Calculations on BaSn4Sb5 (space group R-3m) with a learned potential, on a structure that the potential relaxed and DFT didn't yield a mean atomic volume of the structure optimised with a machine-learned potential and not with DFT of 30.32 Å³ per atom, a MLIP formation energy (MLIP-relaxed structure, no DFT relaxation) of -0.219 eV per atom and an energy relative to competing phases from a machine-learning potential, on a geometry optimized with the potential but not with DFT of 88 meV atom⁻¹.
Calculations on BBe3Pt4 (space group R3) with a learned potential, on a structure that the potential relaxed and DFT didn't yield a mean atomic volume of the structure optimised with a machine-learned potential and not with DFT of 11.46 Å³ per atom, a MLIP formation energy (MLIP-relaxed structure, no DFT relaxation) of -0.446 eV per atom and an energy relative to competing phases from a machine-learning potential, on a geometry optimized with the potential but not with DFT of 167 meV atom⁻¹.
Calculations on NiSb3Zr2 (space group P-4m2) with a learned potential, on a structure that the potential relaxed and DFT didn't yield a mean atomic volume of the structure optimised with a machine-learned potential and not with DFT of 21.20 Å³ per atom, a MLIP formation energy (MLIP-relaxed structure, no DFT relaxation) of -0.580 eV per atom and an energy relative to competing phases from a machine-learning potential, on a geometry optimized with the potential but not with DFT of 163 meV atom⁻¹.
Measurements on CO5Pb3 (Pnma) find a volume of 16.12 Å³/atom (diffraction). Measurements on CO5Pb3 (Pnma) find a formation enthalpy of -1142 kJ/mol (298 K). Calculations on CO5Pb3 (space group P2_1/c) with a learned potential, on a structure that the potential relaxed and DFT didn't yield a mean atomic volume of the structure optimised with a machine-learned potential and not with DFT of 19.36 Å³ per atom, a MLIP formation energy (MLIP-relaxed structure, no DFT relaxation) of -1.289 eV per atom and an energy relative to competing phases from a machine-learning potential, on a geometry optimized with the potential but not with DFT of 48 meV atom⁻¹.
With a learned potential, on a structure that the potential relaxed and DFT didn't, we obtain for BiMgNa (space group Cmc2_1) a mean atomic volume of the structure optimised with a machine-learned potential and not with DFT of 27.15 Å³ per atom, a MLIP formation energy (MLIP-relaxed structure, no DFT relaxation) of -0.466 eV per atom and an energy relative to competing phases from a machine-learning potential, on a geometry optimized with the potential but not with DFT of 40 meV atom⁻¹.
Calculations on InLiNaPt (space group F-43m) with a learned potential, on a structure that the potential relaxed and DFT didn't yield a mean atomic volume of the structure optimised with a machine-learned potential and not with DFT of 17.45 Å³ per atom, a MLIP formation energy (MLIP-relaxed structure, no DFT relaxation) of -0.333 eV per atom and an energy relative to competing phases from a machine-learning potential, on a geometry optimized with the potential but not with DFT of 114 meV atom⁻¹.
Calculations on PPd3Pt4Rh (space group Cmcm) with a learned potential, on a structure that the potential relaxed and DFT didn't yield a mean atomic volume of the structure optimised with a machine-learned potential and not with DFT of 14.43 Å³ per atom, a MLIP formation energy (MLIP-relaxed structure, no DFT relaxation) of -0.192 eV per atom and an energy relative to competing phases from a machine-learning potential, on a geometry optimized with the potential but not with DFT of 74 meV atom⁻¹.
With a learned potential, on a structure that the potential relaxed and DFT didn't, we obtain for B2BeOs4W3 (space group P4/mbm) a mean atomic volume of the structure optimised with a machine-learned potential and not with DFT of 12.18 Å³ per atom, a MLIP formation energy (MLIP-relaxed structure, no DFT relaxation) of -0.096 eV per atom and an energy relative to competing phases from a machine-learning potential, on a geometry optimized with the potential but not with DFT of 111 meV atom⁻¹.
Calculations on Be2S2SeZn (space group Imm2) with a learned potential, on a structure that the potential relaxed and DFT didn't yield a mean atomic volume of the structure optimised with a machine-learned potential and not with DFT of 16.69 Å³ per atom, a MLIP formation energy (MLIP-relaxed structure, no DFT relaxation) of -1.111 eV per atom and an energy relative to competing phases from a machine-learning potential, on a geometry optimized with the potential but not with DFT of 70 meV atom⁻¹.
With a learned potential, on a structure that the potential relaxed and DFT didn't, we obtain for NbMoN3 (space group P3m1) a mean atomic volume of the structure optimised with a machine-learned potential and not with DFT of 9.92 Å³ per atom, a MLIP formation energy (MLIP-relaxed structure, no DFT relaxation) of -0.555 eV per atom and an energy relative to competing phases from a machine-learning potential, on a geometry optimized with the potential but not with DFT of 172 meV atom⁻¹.
Calculations on Ag2Sn4Sb2P (space group R-3m) with a learned potential, on a structure that the potential relaxed and DFT didn't yield a mean atomic volume of the structure optimised with a machine-learned potential and not with DFT of 24.51 Å³ per atom, a MLIP formation energy (MLIP-relaxed structure, no DFT relaxation) of 0.077 eV per atom and an energy relative to competing phases from a machine-learning potential, on a geometry optimized with the potential but not with DFT of 116 meV atom⁻¹.
Calculations on LaPt2Sr (space group Pmma) with a learned potential, on a structure that the potential relaxed and DFT didn't yield a mean atomic volume of the structure optimised with a machine-learned potential and not with DFT of 25.02 Å³ per atom, a MLIP formation energy (MLIP-relaxed structure, no DFT relaxation) of -0.917 eV per atom and an energy relative to competing phases from a machine-learning potential, on a geometry optimized with the potential but not with DFT of 27 meV atom⁻¹.
Experiment gives F2Sn (C2/c) a formation enthalpy of -648.5 kJ/mol, or -2.24 eV/atom (298.15 K). Experiment gives F2Sn (P212121) a volume of 18.11 Å³/atom (diffraction). Calculations on F2Sn (space group I4mm) with a learned potential, on a structure that the potential relaxed and DFT didn't yield a mean atomic volume of the structure optimised with a machine-learned potential and not with DFT of 17.67 Å³ per atom, a MLIP formation energy (MLIP-relaxed structure, no DFT relaxation) of -2.257 eV per atom and an energy relative to competing phases from a machine-learning potential, on a geometry optimized with the potential but not with DFT of 110 meV atom⁻¹.
Calculations on H2NaPd2 (space group I4/mmm) with a learned potential, on a structure that the potential relaxed and DFT didn't yield a mean atomic volume of the structure optimised with a machine-learned potential and not with DFT of 13.56 Å³ per atom, a MLIP formation energy (MLIP-relaxed structure, no DFT relaxation) of -0.135 eV per atom and an energy relative to competing phases from a machine-learning potential, on a geometry optimized with the potential but not with DFT of 58 meV atom⁻¹.
With a learned potential, on a structure that the potential relaxed and DFT didn't, we obtain for AgAs6PSe2 (space group R-3m) a mean atomic volume of the structure optimised with a machine-learned potential and not with DFT of 19.35 Å³ per atom, a MLIP formation energy (MLIP-relaxed structure, no DFT relaxation) of 0.088 eV per atom and an energy relative to competing phases from a machine-learning potential, on a geometry optimized with the potential but not with DFT of 149 meV atom⁻¹.
With a learned potential, on a structure that the potential relaxed and DFT didn't, we obtain for Ho3Mg2P4 (space group R-3m) a mean atomic volume of the structure optimised with a machine-learned potential and not with DFT of 20.86 Å³ per atom, a MLIP formation energy (MLIP-relaxed structure, no DFT relaxation) of -1.418 eV per atom and an energy relative to competing phases from a machine-learning potential, on a geometry optimized with the potential but not with DFT of 8 meV atom⁻¹.